[MACE-MPA-0 (machine-learned potential)] β-AgAlO2: ΔH_f = -2.03 eV atom⁻¹
[SevenNet-l3i5 (machine-learned potential)] BaNi4O8 (R-3m): cell volume per atom = 13.9 Å³/atom
[HSE06] hexagonal Cs2NaP (P63/mmc) (remark: doubtful: it relaxed to a cell whose proportions differ from the given one's by over 8%): calculated smallest direct gap = 0.676 eV, reciprocal of the direction-averaged inverse hole effective mass = 2.901 m_0
[r2SCAN] trigonal Fe3CoPdMn (P3m1), at 20 GPa: net spin moment = 2.30 μB/atom
[PBEsol] CaLi4P2 (Cmmm): R at 589 nm = 32.01 %, refractive index at 589 nm = 2.254, extinction coefficient κ (λ = 589 nm) = 1.635, refractive index at 193 nm = 1.260, extinction coefficient κ (λ = 193 nm) = 1.635
[PBEsol] cubic CaLaAuZn (F-43m): compression modulus = 59 GPa
[r2SCAN] orthorhombic TaRuSi (Pnma), cell parameters taken from TaCoSi: density of electronic states g(E) within roughly 0.4 eV on either side of the Fermi level = 0.539 states/eV per atom
[r2SCAN] rhombohedral Mo3Ru3Ga2 (R3m), +2% (0001) biaxial strain: relative change in the (0001) interplanar spacing = -1.664 %
[HSE06] orthorhombic InCuPbS3 (Ama2): calculated bandgap = 1.42 eV
[LDA] tetragonal RuTi4Al5 (P4/mmm) (remark: doubtful: it includes the strain energy of another functional's geometry): ΔH_f = -0.44 eV atom⁻¹
[HSE06+D3] monoclinic C4S6 (P21/c): cell volume per atom = 20.6 Å³/atom [observed: volume 19.62 Å³/atom (293 K, diffraction)]
[HSE06+D3(BJ)] C7H6N4S (P-1): calculated smallest direct gap = 2.921 eV
[PBEsol] rhombohedral NaGeP (R3m): compression modulus = 43 GPa
[LDA] CoNi4Pd3 (Cmmm): cell volume per atom = 11.7 Å³/atom
[PBEsol] rhombohedral SrLa2HfO6 (R-3): Debye temperature derived from elastic moduli = 368.9 K
[HSE06] Cd7BeS6Se2 (P3m1), -2% biaxial strain in the (11-20) plane: calculated smallest direct gap = 1.736 eV, elastic strain energy = 5.586 meV atom⁻¹, mean in-plane stress σ_∥ (positive = tensile) = -1.634 GPa